hexagonal W3Pd3SiGe2 (space group P-6, no. 174); PET-OMat-S (machine-learned potential); volume: 15.2 Å³/atom
cubic SnSe2 (space group Fd-3m, no. 227); SevenNet-0 (machine-learned potential); volume: 28.1 Å³/atom; vs lab value: SnSe2 (P-3m1): volume = 25.74 Å³/atom (diffraction)
monoclinic Cd4HfSnO8 (space group P2/m, no. 10); DFT (PBE); volume: 13.4 Å³/atom
cubic BaTaO3 (space group Pm-3m, no. 221); DFT (r2SCAN); volume: 13.7 Å³/atom